DFT results

Crystal & Space group & Case & Method & Remark & Result & expt. \\
\hline
VMoHfN3 & Imm2, orthorhombic & - & TM & - & electronic density of states near the Fermi level (within about 0.2 eV) 0.547 states/eV per atom & - \\
ZrAl4SiO10 & Amm2, orthorhombic & - & r²SCAN+D3(BJ) & - & total (electronic + ionic) dielectric constant 20 & - \\
211 MAX phase AlHf2C & - & - & HSE06 & - & ΔEf -0.8 eV/atom & - \\
CsSr2Nb3O10 & P4/mmm & - & r2SCAN & - & min. optical phonon freq. at Γ (imag. as negative) -34.06 cm-1; orientationally averaged electronic relative permittivity εr,∞ 4.278; orientationally averaged refractive index in the long-wavelength limit 2.068; birefringence (ne − no) -0.137 & - \\
AlIn3NP3 & Cm, monoclinic & [001], [010] shear strain component = +5.4% & PBEsol & - & min. optical phonon freq. at Γ (imag. as negative) 53.16 cm-1 & - \\
SnCa8GeP2 & I4/mmm, tetragonal & at a pressure of 3 GPa & PET-OMat-S (machine-learned potential) & - & atomic volume 28 Å^3/atom & - \\
CdCa2Si & Fm-3m, cubic & - & HSE06 & - & min. optical phonon freq. at Γ (imag. as negative) 104.5 cm-1 & - \\
CaLiP & P6_3/mmc, hexagonal & - & r2SCAN & - & crystal density 2.239 g/cm3; average nearest-neighbor distance ⟨dNN⟩ 2.658 Å; lattice constant a 4.244 Å; lattice parameter c 7.415 Å; average distance from the Ca site to its 12 nearest neighbors 3.072 Å & - \\
Ta2Si & P-3m1 & - & r²SCAN+SOC & - & electronic density of states near the Fermi level (within about 0.4 eV) 0.364 states/eV per atom & - \\
ScCsS2 & P6_3/mmc, hexagonal & - & r2SCAN & - & atomic volume 26 Å^3/atom & - \\
ScZn2LiSe4 & I-42m, tetragonal & at a pressure of 1.5 GPa & HSE06 & - & calculated minimum direct energy gap 3.310 eV & - \\
MnCdTe2 & Pmm2, orthorhombic & - & r2SCAN & not the ground state & calculated VBM–CBM gap 1.1 eV & MnCdTe2 (alloy, F-43m): band gap = 2.1 eV (293 K, optical absorption edge) \\
CdCaAsH & P6_3mc, hexagonal & +1% uniaxial strain parallel to [11-20] & r2SCAN & - & atomic volume 20 Å^3/atom & - \\
ZrTiVN3 & Imm2 & - & LDA & - & electronic density of states near the Fermi level (within about 0.2 eV) 0.555 states/eV per atom & - \\
Ag2Al2Se3Te & C2 & -1% biaxial strain in the (001) plane & r2SCAN & - & distance from Al to its farthest first-shell neighbor 2.606 Å; out-of-plane strain normal to (001) 1.126 % & - \\
RhAcH6 & R-3m, rhombohedral & - & RS-DDH+SOC & - & calculated VBM–CBM gap 3.3 eV & - \\
InAl2As3 & Imm2 & at 4 GPa & PBEsol & - & calculated minimum direct energy gap 1.348 eV & - \\
Ti2Ge & I4/mcm, tetragonal & - & vdW-DF-cx & doubtful: it includes the strain energy of another functional's geometry & ΔEf -0.6 eV/atom & - \\
orthorhombic MgSiN2 & Pna2_1, orthorhombic & - & LDA & - & orientationally averaged electronic relative permittivity εr,∞ 4.330; orientationally averaged refractive index in the long-wavelength limit 2.081 & - \\
Ag2Sr2SiGe & P4mm, tetragonal & - & r2SCAN & - & crystal density 5.498 g/cm3; average nearest-neighbor distance ⟨dNN⟩ 2.872 Å; lattice constant a 4.537 Å; lattice parameter c 7.215 Å; average distance from the Ag site to its 4 nearest neighbors 2.704 Å & - \\
Al2In3PAs4 & R3m, rhombohedral & - & GFN1-xTB (tight binding) & - & atomic volume 25 Å^3/atom & - \\
PtRhWV & Pmmm, orthorhombic & [100], [001] shear strain component = +4.5% & HSE06 & without LO-TO splitting & ω_max(Γ) 260 cm-1 & - \\
WO3 & Pbcn, orthorhombic & at a pressure of 12 GPa & HSE06 & without LO-TO splitting & ω_max(Γ) 1132 cm-1 & - \\
GaPSSe3 & P1, triclinic & fixed GaAsSSe3 cell & PBEsol & - & calculated VBM–CBM gap 1.4 eV & - \\
Li2MgGeTe4 & I-4 & +2% biaxial strain in the (001) plane & HSE06 & - & calculated minimum direct energy gap 2.147 eV & - \\
IrSr2O3 & Immm, orthorhombic & - & PBEsol & - & compression modulus 122 GPa & - \\
SnPtZr & F-43m, cubic & - & PET-OMat-S (machine-learned potential) & - & atomic volume 22 Å^3/atom & - \\
Hg4Mg2Se5Te & P3m1, trigonal & fixed Mg2Cd4Se5Te cell & vdW-DF & - & calculated VBM–CBM gap 0.0 eV & - \\
In2B3As3Sb2 & Imm2, orthorhombic & at a pressure of 16 GPa & r2SCAN & doubtful: the k-mesh, or the interpolation on it, may be too coarse; without LO-TO splitting & ω_max(Γ) 746 cm-1 & - \\
CdZnH2O2F2 & Pm, monoclinic & - & mTASK & doubtful & harmonic mean of the directional hole effective masses 1.707 m₀ & - \\
CoCuAl4 & R-3m & - & PBEsol+DMFT & - & maximum dynamically screened moment of a d shell in the paramagnetic state 0.107 Bohr magnetons; max. instantaneous d moment 1.300 Bohr magnetons; effective mass enhancement 1.150 & - \\
IrRuY & Imma, orthorhombic & biaxial ε∥ = +1.5%, (001) plane & r2SCAN & - & distance from Ir to its farthest first-shell neighbor 2.742 Å; out-of-plane strain normal to (001) -1.873 % & - \\